2H delafossite CuAlO2, -4.5% [0001] uniaxial strain / optB88-vdW / theoretical band gap 2.4 eV
BiSbSeTe2 (space group C2/m), +3% biaxial strain in the (100) plane, other dimensions held / HSE06 (remark: doubtful: the gap is so narrow that the bands may be crossed or inverted) / theoretical band gap 0.1 eV
α-Si3N4, biaxially strained by -1.5% in the (10-10) plane, cell otherwise fixed / PBEsol / theoretical band gap 4.5 eV; vs measured: unstrained Si3N4 (P31c): optical gap 5.6 eV (powder, diffuse reflectance edge)
As1 Ga3 P1 Sb1 (space group Imm2, #44), +1.2% [001] uniaxial strain / GLLB-SC / theoretical band gap 0.7 eV
Cd1 S1 Se1 Zn1 (space group Pmm2, #25), biaxially strained by +2% in the (010) plane, cell otherwise fixed / PBEsol / theoretical band gap 0.8 eV; vs measured: Cd0.5Zn0.5S0.5Se0.5 (wurtzite, P63mc): band gap 2.43 eV (film, 300 K, optical transmission)
Mo1 O6 W1 (space group Cmm2, #35), Cmm2 configuration 1 as starting geometry / HSE06@PBE / theoretical band gap 2.8 eV
Ge1 N4 Si2 (space group P21/m, #11), +2% [010] uniaxial strain / PBEsol / theoretical band gap 3.4 eV
Sr3BAsO3 (space group P63/mmc), on the lattice of Ba3BAsO3 / HSE06@PBE / theoretical band gap 2.0 eV